BiKO2 in C2/c was studied in r2SCAN+D3(BJ), where its ε∞ (isotropic average) equals 4.058 and its n∞ (orientational average) equals 2.014.
Within HSE06, TaMo3Au2 in Amm2 is found to have a calculated bandgap energy of 0.00 eV.
magnesium sulphate in F-43m was studied in GGA-PBEsol, where its Hill-averaged shear modulus GH equals 12.86 GPa, its aggregate Young's modulus Y (VRH) equals 36.25 GPa, its total-energy difference E − E_Cmcm equals 54.81 meV per atom, its Hill-averaged Poisson ratio equals 0.410 and its speed of sound (longitudinal, polycrystalline) equals 7.076 km/s.
Within r²SCAN, Zr2HfN4 in Cm (remark: doubtful) is found to have a hole effective mass (harmonic mean over directions) of 0.703 m_e.
Within GGA-PBEsol, Ba2EuCaMg2 in I4/mmm (remark: not the ground state) is found to have a density of states within about 0.4 eV of the Fermi energy of 1.898 states/eV per atom, a spin polarization P close to the Fermi level of 43.82 % and a maximum local spin moment of 7.035 μ_B.
PbCd3SeTe3 in R3m was studied in r²SCAN, where its calculated bandgap energy equals 1.05 eV.
Li2KP in Pmmn was studied in r²SCAN, where its E_form equals -0.67 eV atom⁻¹.
WMoTa10 in C2/m was studied in HSE06, where its calculated bandgap energy equals 0.00 eV.
Experimentally, MoB2 (P6/mmm) has a volume of 8.27 Å³/atom (diffraction). α-molybdenum diboride was studied in GGA-PBEsol, where its atomic volume equals 8.6 Å3/atom.
Within GGA-PBEsol, W2IrRu in Cmmm is found to have a speed of sound (shear waves, polycrystal) of 3.047 km/s and a ΘD (elastic) of 413.4 K.
Within GGA-PBEsol, Mo2VNb5 in C2 is found to have a density of states within about 0.4 eV of the Fermi energy of 1.048 states/eV per atom, a Hill-averaged shear modulus GH of 47.59 GPa, an aggregate Young's modulus Y (VRH) of 132.5 GPa, a highest Γ-point phonon frequency of the simulation cell of 248.6 cm^-1, an enthalpy of mixing ΔH_mix from the Immm end members V3Mo and Nb3Mo of 24.30 meV per atom and a Hill-averaged Poisson ratio of 0.392.
SrLiAs in P63/mmc was studied in SevenNet-l3i5+D3(BJ) (machine-learned potential), where its Hill-averaged shear modulus GH equals 30.07 GPa, its aggregate Young's modulus Y (VRH) equals 73.79 GPa, its second-order elastic constant C11 equals 94.82 GPa, its second-order elastic constant C12 equals 24.93 GPa, its second-order elastic constant C13 equals 30.06 GPa and its second-order elastic constant C33 equals 56.11 GPa.
Within HSE06, InGa5N3As3 in P3m1 (remark: doubtful: it includes the strain energy of another functional's geometry) is found to have an E_form of -0.04 eV atom⁻¹.
Within GGA-PBEsol, Hf4ON in Cmmm is found to have a softest optical mode frequency at q = 0 (negative if unstable) of -29.48 cm^-1.
Within r²SCAN, CdSb2 in I4122 is found to have a Hill-averaged shear modulus GH of 16.32 GPa, an aggregate Young's modulus Y (VRH) of 42.22 GPa, a second-order elastic constant C11 of 40.17 GPa, a second-order elastic constant C12 of 30.27 GPa and a second-order elastic constant C13 of 26.44 GPa.
YNb2Al4 in I4/mmm was studied in MACE-MPA-0 (machine-learned potential), where its K0 equals 113 GPa.
NaAlNH in P63mc was studied in CAM-B3LYP, where its K0 equals 92 GPa.
Within HSE06, Mg6AlSn in P4/mmm is found to have an atomic volume of 21.6 Å3/atom.
Within AFQMC, strontium dioxide in Cmcm is found to have a cohesive energy of the solid of 4.432 eV atom⁻¹.
YMoC2 in P63/mmc (on the lattice of ScMoC2) was studied in HSE12+SOC, where its calculated bandgap energy equals 0.00 eV.
Within SOGGA, ZnIn2SnN4 in I-42m is found to have an atomic volume of 14.3 Å3/atom.
MgNiCoMn in F-43m was studied in GGA-PBEsol, where its atomic volume equals 12.0 Å3/atom.
Within HSE06, Nb3W4 in I4/mmm is found to have an atomic volume of 16.5 Å3/atom.
Within GGA-PBEsol, Nb2Ti in I4/mmm is found to have an in-plane ρλ product of 4.307 10⁻¹⁶ Ω m² and a product of resistivity and electron mean free path along the c direction of 6.934 10⁻¹⁶ Ω m².